LDA gives a (11-20) film of Ga2AlAs3 (about 8 Å thick ({110} on the underlying cubic axes)) an ionization potential (IP) of 5.31 eV.

PBE gives the neutral Sc vacancy in ScLiSn in F-43m, cubic (24-atom supercell) an average outward breathing displacement of the defect's nearest neighbours of -0.863 Å and a largest host-atom relaxation distance of 0.863 Å.

rev-vdW-DF2 gives the (001) surface of InTaS2Se2 in P21/c (12.7 Å film) an ionization potential (IP) of 5.93 eV.

GLLB-SC gives AgP2BiSe6 in R-3, rhombohedral a theoretical E_g^dir of 2.176 eV. Experiment gives it a smallest direct gap of 1.67 eV (at 20 K, by thermoreflectance, on a thin flake).